Crystal & Symmetry & Case & Theory & Result & experiment \\
\hline
RuCu$_2$AlSi & #99 & - & DFT-r2SCAN & net magnetic moment μ 0.00 μ_B/atom & - \\
rutile TiO2 & P42/mnm & - & DFT-HSE06 & calculated direct gap E$_g$^dir 3.38 eV & smallest direct gap = 3.2 eV (rutile) \\
PtBeSi & #216 & - & DFT-r2SCAN & mass density 8.99 g/cc; formation energy with respect to competing phases 61 meV atom⁻¹; E$_{coh}$ 5.23 eV per atom; N(E$_F$) 0.37 per eV per atom & - \\
W$_2$XeS$_4$ & #187 & - & r²SCAN+rVV10 & mass density 5.90 g/cc; formation energy with respect to competing phases 44 meV atom⁻¹; E$_{coh}$ 4.92 eV per atom & - \\
strontium diazide & #68 & - & DFT-r2SCAN & net magnetic moment μ 0.00 μ_B/atom & - \\
BiCdSe$_2$I & #12 & - & DFT-HSE06 & calculated direct gap E$_g$^dir 2.07 eV & - \\
tetraberyllium boride & #129 & - & DFT-r2SCAN & net magnetic moment μ 0.00 μ_B/atom & - \\
Rb$_3$AsSe$_4$ & #161 & - & DFT-PBEsol & calculated direct gap E$_g$^dir 1.21 eV & - \\
mercury dibromide & #164 & - & DFT-HSE06 & calculated direct gap E$_g$^dir 2.82 eV & HgBr2 (Cmc21): band gap = 3.6 eV (diffuse reflectance) \\
RbNi2P2 & I4/mmm & - & DFT-r2SCAN & mass density 4.48 g/cc; formation energy with respect to competing phases 35 meV atom⁻¹; E$_{coh}$ 3.93 eV per atom; N(E$_F$) 0.45 per eV per atom & - \\
barium molybdate(VI) & #141 & - & DFT-r2SCAN & net magnetic moment μ 0.00 μ_B/atom & - \\
Ti$_{36}$Al$_{20}$N$_{21}$ & #156 & - & DFT-r2SCAN & smallest principal value of the plasma frequency tensor 0.01 eV; highest Drude plasma frequency along any direction 3.87 eV; resistivity × mean free path (ρλ) 19.8 10⁻¹⁶ Ω m²; resistivity × electron MFP, best axis 13.2 10⁻¹⁶ Ω m²; rms group velocity of electrons at the Fermi energy 3.38 10⁵ m/s; ratio of the second-smallest to the smallest plasma frequency 12.9 & - \\
Li$_5$MgSn$_2$ & #122 & - & r²SCAN, for the best-conducting or the mean polarisation & energy of the first plasmon for the polarisation of highest conductivity or averaged over polarisations 1.47 eV & - \\
RbSbO$_2$ & #15 & - & DFT-r2SCAN & net magnetic moment μ 0.00 μ_B/atom & - \\
Rb$_2$Zn$_3$Te$_4$ & #21 & - & DFT-HSE06 & calculated VBM–CBM gap 2.15 eV & - \\
LiAgF4 & C2/m & - & HSE06, on the structure from r²SCAN & HSE06 electronic dielectric constant 2.71 & - \\
NaZnP & #129 & - & r²SCAN+rVV10 & atomic volume 18.3 Å^3/atom & - \\
CaVO$_3$Cl & #62 & - & DFT-r2SCAN & E$_f$ -2.79 eV per atom & - \\
Sr$_2$GaSiC$_6$ & #187 & - & DFT-PBEsol & E$_f$ -0.25 eV per atom & - \\
Ca$_2$Pb(TeO$_3$)$_3$ & #14 & - & r²SCAN+rVV10 & calculated VBM–CBM gap 3.10 eV & - \\
TlCrO3 & Pnma & - & r²SCAN+U & closest approach in energy of the top valence band to the next lower band around the VBM 0.04 eV; hole effective mass in the lightest direction 2.33 m_e; maximum eigenvalue of the hole effective-mass tensor 4.80 m_e; vertical energy spacing from the valence band edge to the next band below 0.15 eV; magnitude of the exchange splitting of the conduction band edge 0.00 eV; absolute VBM offset between spin channels 0.00 eV & - \\
LiMgSn$_4$ & #123 & - & DFT-r2SCAN & atomic volume 23.9 Å^3/atom & - \\
zinc-blende magnesium selenide & - & - & DFT-r2SCAN & electron Fröhlich coupling constant α 0.72; electron Fröhlich polaron binding energy E$_{pol}$ 30.6 meV; Fröhlich α$_h$ 1.87; large hole polaron binding energy 81.4 meV; ⟨ħω_LO⟩ 42 meV; electronic dielectric constant used for the polaron calculation 4.24 & - \\
SrGaGe & #187 & - & DFT-r2SCAN & solar absorptance of a flat surface 54 %; −ε′/ε″ (300 nm) 0.12; spectral reflectance at 300 nm 46 %; T$_{vis}$ (daylight, 10 nm thick film) 35 % & - \\
FeNiP2 & P21/m & wavelength: 633, thickness: 10 & DFT-PBEsol & minimum principal-axis plasma energy ħω_p,min 2.77 eV; plasma frequency anisotropy ω$_p$,mid/ω$_p$,max along the principal axes 0.84; spectral reflectance at 633 nm 47 %; −ε′/ε″ (633 nm) 0.00; color coordinate L* 73; a* value 0.00 & - \\
Pb7GeS8 & P213 & - & r²SCAN+rVV10 & mass density 7.19 g/cc; formation energy with respect to competing phases 30 meV atom⁻¹; E$_{coh}$ 3.75 eV per atom & - \\
Cs$_3$Rh$_6$Bi$_2$As$_4$ & #139 & - & DFT-r2SCAN & atomic volume 25.8 Å^3/atom & - \\
ScNbBeSi & #38 & - & DFT-r2SCAN & highest Γ-point phonon frequency without LO–TO splitting 595 1/cm; frequency of the lowest-lying optical mode 211 1/cm; root-mean-square vibrational frequency 334 1/cm & - \\
Rb$_3$PdF$_5$ & #100 & - & DFT-r2SCAN & net magnetic moment μ 0.00 μ_B/atom & - \\
Be(N3)Br & P21/c & - & r²SCAN+rVV10 & calculated direct gap E$_g$^dir 4.42 eV & - \\
Rb2CuTaS4 & Fddd & - & r²SCAN+rVV10 & calculated VBM–CBM gap 2.59 eV & - \\
Zr$_2$Zn & #139 & - & r²SCAN+rVV10 & atomic volume 20.2 Å^3/atom & - \\